DFT results

SiGe5N8 (space group Pm), +1.5% shear strain between [010] and [001]
functional: GGA-PBEsol
remark: doubtful
hole mass (harmonic mean over directions): 5.905 m_e

RhCo (space group R-3m)
functional: GGA-PBE
density of states within about 0.2 eV of the Fermi level: 1.495 states/eV per atom
mean Fermi velocity: 3.498 10⁵ m/s
spin polarisation near the Fermi level: -31.26 %
largest spin moment on one atom: 1.864 μB

ZrGeO4 (space group Cmmm)
functional: SevenNet-0 (machine-learned potential)
formation energy: -2.43 eV per atom

AlB3N4 (space group C2/m)
functional: PBE+D3(BJ)
volume: 9.7 Å³ per atom

CaMg2As2 (space group P-3m1, No. 164), (0001) biaxial strain, ε = -0.8%
functional: PET-OMat-S+D3(BJ) (machine-learned potential)
volume: 22.4 Å³ per atom
experiment: unstrained CaMg2As2 (P-3m1): volume 23.26 Å³/atom (diffraction)

Mo2Co (space group Fm-3m, No. 225)
functional: GGA-PBEsol
remark: not the ground state; doubtful
magnetic moment: 0.00 μB per atom

famatinite (Cu3SbS4), ε_biax = +3% in the (100) plane, all other strains zero
functional: GGA-PBEsol
density of states within about 0.2 eV of the Fermi level: 0.320 states/eV per atom
energy relative to the unstrained cell: 16.60 meV/atom
mean in-plane stress, positive in tension: 4.515 GPa

tetratantalum hafnium pentacarbide (HfTa4C5) (space group Immm, No. 71), uniaxial strain ∥ [001]: -1%
functional: r²SCAN
calculated band gap: 0.00 eV

thorium hexaboride (ThB6) (space group Pm-3m, No. 221)
functional: r²SCAN
lattice constant a: 4.108 Å
density: 7.110 g/cm³
mean distance to the nearest neighbour: 1.823 Å
shortest distance from B to its first shell of neighbours: 1.624 Å
longest distance from B to its first shell of neighbours: 1.757 Å
experiment: a = 4.113 Å (cubic), density 7.12 g/cm³ (CaB6 type, X-ray density)

AlB7N8 (space group Cm, No. 8), ε_biax = +3% in the (001) plane, all other strains zero
functional: CHGNet 0.3.0 (machine-learned potential)
energy relative to the unstrained cell: 23.65 meV/atom
mean in-plane stress, positive in tension: 18.67 GPa

L10 CoPt (space group P4/mmm), spins alternating (100) planes
functional: GGA-PBE
volume: 13.4 Å³ per atom
experiment: CoPt (P4/mmm): volume 13.34 Å³/atom (diffraction)

AgBiV4O12 (space group P-1, No. 2)
functional: GGA-PBE
volume: 15.7 Å³ per atom